According to PBE, a free-standing 2D crystal of VNbS$_{4}$ has a lattice constant a of 3.282 Å, a lattice constant b of 5.665 Å, a mean distance to the nearest neighbour of 2.411 Å, a height between the outermost atoms of 3.102 Å, a shortest distance from S to its first shell of neighbours of 2.402 Å and a longest distance from S to its first shell of neighbours of 2.467 Å. According to r2SCAN, monoclinic Ge$_{3}$SiO$_{8}$ in P2 (biaxial ε$_{∥}$ = -1%, (001) plane) has a lattice constant a of 4.211 Å, a lattice constant b of 5.210 Å, a lattice constant c of 4.737 Å, a density of 5.976 g/cm³, a mean distance to the nearest neighbour of 1.813 Å and a shortest distance from Ge to its first shell of neighbours of 1.841 Å. According to PBEsol, InGaAlP3 in P3m1 has a lattice constant a of 3.955 Å, a lattice constant c of 9.704 Å, a density of 3.845 g/cm³, a mean distance to the nearest neighbour of 2.384 Å, a shortest distance from P to its first shell of neighbours of 2.345 Å and a longest distance from P to its first shell of neighbours of 2.543 Å. In experiments on unstrained Fe5B2Si (tetragonal Cr5B3 type, I4/mcm), a = 5.541, c = 10.339 Å (20 K, powder XRD). According to PBE, tetragonal Fe$_{5}$B$_{2}$Si in I4/mcm (biaxial ε$_{∥}$ = -0.8%, (001) plane) has a lattice constant a of 5.463 Å, a lattice constant c of 10.38 Å, a density of 7.050 g/cm³, a mean distance to the nearest neighbour of 2.094 Å, a shortest distance from Si to its first shell of neighbours of 2.350 Å and a longest distance from Si to its first shell of neighbours of 2.596 Å.